DFT results

We ran r2SCAN on PrRh₆P₄ in P6̄, no. 174 and found that its volume is 14.6 Å³ per atom.

When melilite-type Sr₂MgSi₂O₇ is calculated with r2SCAN+rVV10, the volume is 13.7 Å³ per atom. When Sr2MgSi2O7 (P-421m) is measured, the volume is 13.81 Å³/atom (293 K, diffraction).

When LiNb2O5 in Cc is calculated with r2SCAN, the volume is 11.6 Å³ per atom.

We ran r2SCAN on LiSn₄Se₅ in I4/m, no. 87 and found that its volume is 25.5 Å³ per atom.

We ran r2SCAN on Na₂Ga₂GeS₆ in Fdd2, no. 43 and found that its volume is 23.7 Å³ per atom. As measured, it has a volume of 23.31 Å³/atom (293 K, diffraction).

When Fe₄Ni₃ in P1̄, no. 2 is calculated with r2SCAN, the volume is 11.3 Å³ per atom.

We ran r2SCAN on Ni3P in I-4 and found that its volume is 10.6 Å³ per atom. In the lab, it shows a volume of 10.98 Å³/atom (diffraction).

When Li₂PdO₂ in Immm, no. 71 is calculated with HSE06+D3, the volume is 9.8 Å³ per atom. Experiment gives Li2PdO2 (Immm) a volume of 10.41 Å³/atom (diffraction).

We ran r2SCAN on LiBeP in P4/nmm, no. 129 and found that its volume is 13.0 Å³ per atom. Experimentally, it has a volume of 13.15 Å³/atom (diffraction).

We ran r2SCAN+U on Ca₃Mg₂Fe(CO₃)₆ in P1̄, no. 2 and found that its volume is 10.8 Å³ per atom.

When Pr3Mo2N6 in I4/mmm is calculated with r2SCAN, the volume is 14.3 Å³ per atom.

We ran r2SCAN on Cu2Nb8O21 in C2/m and found that its volume is 11.0 Å³ per atom. In experiments on it, the volume is 10.94 Å³/atom (223 K, diffraction).

We ran r2SCAN on CaMnSi in P4/nmm, no. 129 and found that its volume is 20.7 Å³ per atom. As measured, it has a volume of 20.82 Å³/atom (diffraction).

When LaTh4N5 in I4/m is calculated with optB86b-vdW, the volume is 17.3 Å³ per atom.

We ran r2SCAN on Nb₄CuSi in P4/mcc, no. 124 and found that its volume is 16.2 Å³ per atom.

When SrMg3Ga in P21/m is calculated with r2SCAN, the volume is 26.3 Å³ per atom.

We ran r2SCAN on CuScS2 in P3m1 and found that its volume is 18.1 Å³ per atom. Experimentally, it has a volume of 18.40 Å³/atom (diffraction).

When YAlN₂ in Pna2₁, no. 33 is calculated with HSE06, the volume is 13.6 Å³ per atom.

We ran r2SCAN+rVV10 on Sr₇Bi₃O₂ in I4/mmm, no. 139 and found that its volume is 29.7 Å³ per atom.

When BaHgO₂ in R3̄m, no. 166 is calculated with r2SCAN, the volume is 23.8 Å³ per atom. Measurements on BaHgO2 (P6322) find a volume of 20.59 Å³/atom (diffraction).

When TaCoSi in Pnma is calculated with r2SCAN, the volume is 13.0 Å³ per atom.

When Fe₁₃Sn₂ in P1̄, no. 2 is calculated with r2SCAN, the volume is 12.9 Å³ per atom.

When SrCu₂Si₂ in I4/mmm, no. 139 is calculated with r2SCAN, the volume is 17.2 Å³ per atom. In experiments on it, the volume is 17.64 Å³/atom (diffraction).

When CrGa₂ in P4/mmm, no. 123 is calculated with r2SCAN, the volume is 17.1 Å³ per atom.